First-principles data

When rock-salt AgF [Fm-3m] is calculated with AM05 (remark: doubtful), the density of states N(E) averaged over approximately E_F ± 0.2 eV is 0.160 states/eV per atom.

We ran optB88-vdW on Pb₂STe [R-3m] and found that its volume is 32.2 Å^3/atom.

Experimentally, InP (F-43m) has a band gap of 1.34 eV (298 K). We ran DFT (LDA) on InP [R-3m] and found that its calculated minimum direct energy gap is 0.557 eV.

When SnSi₂ [P3m1] is calculated with DFT-HSE06, the calculated minimum direct energy gap is 0.552 eV.

We ran DFT-PBE on monoclinic NiP2 [C2/c] and found that its polycrystalline shear modulus in the Voigt-Reuss-Hill approximation is 68.23 GPa, its E_Hill is 169.0 GPa, its Hill-averaged Poisson ratio is 0.238, its longitudinal sound speed in the polycrystalline material is 6.670 km/s and its shear sound speed (polycrystalline) is 3.910 km/s.

We ran HSE06@PBE on Sn2GeSiO8 [P-4m2] and found that its calculated minimum direct energy gap is 4.415 eV.

We ran DFT-PBE on AuAlO₃ [C2/c] and found that its volume is 11.9 Å^3/atom.

We ran DFT-PBEsol on HfZrSi2O8 [P-4m2] and found that its theoretical density is 5.551 g cm⁻³, its mean NN distance is 1.831 angstrom, its a is 3.715 angstrom, its lattice parameter c is 9.839 angstrom and its Si-site bond length averaged over the 6 nearest neighbours is 1.835 angstrom.

In experiments on Ag3VO4 (C2/c), a = 10.176, b = 4.978, c = 10.214 Å (single crystal, 100 K, single-crystal X-ray diffraction, on the paper's own axes). When α-silver orthovanadate is calculated with DFT-PBE, the a is 10.47 angstrom, the unit-cell edge length b is 5.117 angstrom, the lattice parameter c is 10.20 angstrom, the theoretical density is 5.949 g cm⁻³, the mean NN distance is 1.910 angstrom and the interaxial angle β in the conventional cell is 116.3 °.

We ran rev-vdW-DF2 on Ta₂NbWCo₁₂ [I4/mmm] and found that its density of states N(E) averaged over approximately E_F ± 0.4 eV is 0.962 states/eV per atom.

In experiments on CdI2 (P3m1), the volume is 35.47 Å³/atom (diffraction). When cadmium iodide [R-3m] is calculated with r²SCAN+rVV10, the volume is 35.9 Å^3/atom.

When Co₃Ni₃Sb₂ [P4mm] (-0.5% [100] uniaxial strain) is calculated with DFT-PBEsol, the net spin moment is 0.15 Bohr magnetons per atom.

We ran DFT-PBE on GeSiO₄ [Cc] (under biaxial strain of -2.4% in the (001) plane, other dimensions fixed) and found that its calculated minimum direct energy gap is 4.403 eV.

We ran vdW-DF-cx on NbTaSTe₃ [P3m1] and found that its volume is 24.8 Å^3/atom.

When ZrNbTi2Si4 [Cmmm] is calculated with revPBE, the calculated energy gap is 0.00 eV.

We ran HSEsol on TiBiFe₂O₆ [R3] and found that its largest on-site spin moment is 4.104 Bohr magnetons.